Simulation summary

Formula; Symmetry; System; Method; Volume [Å³/atom]; expt.
orthorhombic BiTaLi₆O₈; Fmm2; -2% uniaxial strain along [010]; PBEsol; 10; -
BaSnO3; R-3; at 10 GPa; SevenNet-0 (machine-learned potential); 15; BaSnO3 (Pm-3m) at ambient pressure: volume = 13.87 Å³/atom (diffraction)